DFT results

formula; symmetry; system; lab value; theory; remark; result
cubic perovskite CsCaBr3; Pm-3m; -; -; r2SCAN+rVV10; -; E_form -2.25 eV/atom
Mn2As2O7; C2/m; -; volume 12.57 Å³/atom (295 K, diffraction); r2SCAN+U; -; cell volume per atom 12.7 Å³ per atom
AgInS₂ (AIS); Pna2₁, no. 33; -; -; HSE; -; magnetic moment per atom 0.00 μB/atom
Zr2ZnN; Cmcm; -; -; r²SCAN; -; bulk modulus B_0 150 GPa
Y₄Sn₂C; I4/mmm, no. 139; -; -; r²SCAN; -; bulk modulus B_0 72 GPa
Ta₃MnPt₁₂; Im3̄m, no. 229; (110) surface plane; -; r²SCAN; -; surface energy σ 2.15 J m-2
post-perovskite NaIrO₃; -; -; -; r²SCAN; -; "G-modulus 57 GPa; Young's modulus (Y) 147 GPa"
Hf₂Si (dihafnium silicide); I4/mcm, no. 140; neutral hafnium vacancy, Hf-rich limit; -; r²SCAN; -; defect formation energy 4.75 eV
Ni₇Pt₃; Pmm2, no. 25; oxygen interstitial; -; r²SCAN; -; "interstitial oxygen binding energy 0.42 eV; relaxation volume of one O interstitial 11.2 Å^3; ΔM_tot of the cell on adding one O atom 0.91 Bohr magnetons"
Nb₅N₆; P6₃/mcm, no. 193; beryllium interstitial; -; r²SCAN; -; "interstitial beryllium binding energy -0.15 eV; relaxation volume of one Be interstitial 1.8 Å^3; ΔM_tot of the cell on adding one Be atom 0.00 Bohr magnetons"
K4Ni3O6; P1; -; -; r2SCAN+U; -; "maximum atomic magnetic moment μ_max 0.79 Bohr magnetons; magnetization 0.00 T; energy of the lowest non-ferromagnetic order relative to the ferromagnetic state -2 meV per magnetic atom"
K₄Au₈Ga; C2/m, no. 12; (100) surface plane; -; the study of adsorption in HSE06 (starting from r2SCAN's structures); on one of two sides that nearly tie; E_ads(H) from HSE06 -0.42 eV